{"compound": "Cd₆HgS₆Se", "space_group": "R3m", "method": "r2SCAN meta-GGA", "orientationally averaged effective hole mass (harmonic average) [m0]": 0.347}
{"compound": "ordered Mg₀.₅Zn₀.₅KF₃", "space_group": "Fm3̄m", "method": "HSE06 hybrid DFT", "calculated Eg (direct) [eV]": 8.076}
{"compound": "Ag2CuAl3", "space_group": "Pm", "method": "PET-OMat-S (machine-learned potential)", "ΔEf [eV per atom]": -0.06}
{"compound": "ordered Cd₀.₂Zn₀.₈S₀.₈Te₀.₂", "space_group": "R3m", "system": "on the lattice of MgZn4S4Te", "method": "r2SCAN meta-GGA", "remark": "without LO-TO splitting", "ω_max(Γ) [cm^-1]": 350}
{"compound": "PtMn", "space_group": "P4/mmm", "system": "-1.6% uniaxial strain along [001]", "experiment": "unstrained PtMn (P4/mmm): band gap = 0 eV (metallic, no gap)", "method": "MVS", "calculated band gap [eV]": 0.00}
{"compound": "rutile HfO₂", "system": "at 2.5 GPa", "experiment": "HfO2 (P21/c) at ambient pressure: volume = 11.53 Å³/atom (diffraction)", "method": "MS-PBEl", "V/N [Å3/atom]": 12.4}
{"compound": "TiRh", "space_group": "P2/m", "experiment": "TiRh (P4/mmm): volume = 14.95 Å³/atom (diffraction)", "method": "HISS", "V/N [Å3/atom]": 14.5}
{"compound": "GaO", "space_group": "Immm", "method": "DFT (PBEsol)", "longest O–neighbour distance in the first coordination sphere [angstrom]": 2.089}
{"compound": "Hf₂TaC₂N", "space_group": "I4mm", "method": "DFT (PBEsol)", "ρ0λ within the basal plane [10⁻¹⁶ Ω m²]": 8.824, "out-of-plane (c-axis) ρλ product [10⁻¹⁶ Ω m²]": 16.65, "polycrystalline Poisson's ratio ν (Hill average)": 0.214, "longitudinal sound velocity vl (polycrystalline) [km/s]": 6.361, "transverse acoustic velocity vT in polycrystalline form [km/s]": 3.836, "θD from elastic constants [K]": 559.2}
{"compound": "Mg2SnS3O", "space_group": "Cm", "system": "+5.4% shear strain between [001] and [010]", "method": "r2SCAN meta-GGA", "remark": "without LO-TO splitting", "ω_max(Γ) [cm^-1]": 570}
{"compound": "ordered PbSe₀.₇₅S₀.₂₅", "space_group": "Cm", "method": "BEEF-vdW", "V/N [Å3/atom]": 40.7}
{"compound": "CaNiZnSi₂", "space_group": "I4̄m2", "method": "HSE12s", "calculated band gap [eV]": 0.00}
{"compound": "Re2CoSn3", "space_group": "Cmmm", "method": "HSE03", "V/N [Å3/atom]": 19.1}
{"compound": "CuPS₃", "space_group": "P4₂/mnm", "system": "at 4 GPa", "method": "r2SCAN+D4", "remark": "without LO-TO splitting", "ω_max(Γ) [cm^-1]": 589}
{"compound": "BaPbLu₄O₈", "space_group": "Amm2", "system": "-3% biaxial strain in the (001) plane", "method": "r2SCAN meta-GGA", "strain-induced change in total energy [meV per atom]": 19.65, "average in-plane stress (tensile positive) [GPa]": -7.356}
{"compound": "ScP", "space_group": "P6₃/mmc", "method": "DFT (PBEsol)", "bulk resistivity at room temperature [micro-ohm cm]": 18.6}
{"compound": "Ag₂PbSiS₂Se₂", "space_group": "C2", "method": "r2SCAN meta-GGA", "incompressibility [GPa]": 38}
{"compound": "Cu₂CoSiSe₄", "space_group": "Fmm2", "method": "r2SCAN meta-GGA", "net magnetic moment μ [μB/atom]": 0.00}
{"compound": "La₂CuSi₃", "space_group": "P6̄m2", "system": "on the lattice of La2AgSi3", "method": "DFT (PBEsol)", "phonon-limited in-plane resistivity ρab at 300 K [micro-ohm cm]": 32.91, "ρc (phonon-limited, 300 K) [micro-ohm cm]": 246.3, "electronic MFP λe (T = 300 K) [nm]": 4.397}
{"compound": "antiperovskite Ca₃SnO", "space_group": "Pm3̄m", "method": "HSE06 hybrid DFT", "remark": "doubtful: it includes the strain energy of another functional's geometry", "ΔEf [eV per atom]": -1.68}
{"compound": "Zn₃S₂Se", "space_group": "R3m", "method": "r2SCAN meta-GGA", "wavenumber of the lowest-lying optical phonon at the Brillouin zone centre (negative if imaginary) [cm^-1]": 56.48, "mean clamped-ion dielectric constant": 5.707, "isotropically averaged refractive index n(λ → ∞)": 2.389, "linear birefringence (e-ray index minus o-ray index)": 0.012}
{"compound": "Mg₂SbN", "space_group": "R3̄m", "method": "HSE06 hybrid DFT", "V/N [Å3/atom]": 16.6}
{"compound": "ordered Si₀.₅Sn₀.₂₅Ge₀.₂₅", "space_group": "Cc", "method": "LAK", "calculated band gap [eV]": 0.95}
{"compound": "LaAuF6", "space_group": "Fm-3m", "method": "DFT (PBEsol)", "calculated band gap [eV]": 0.00}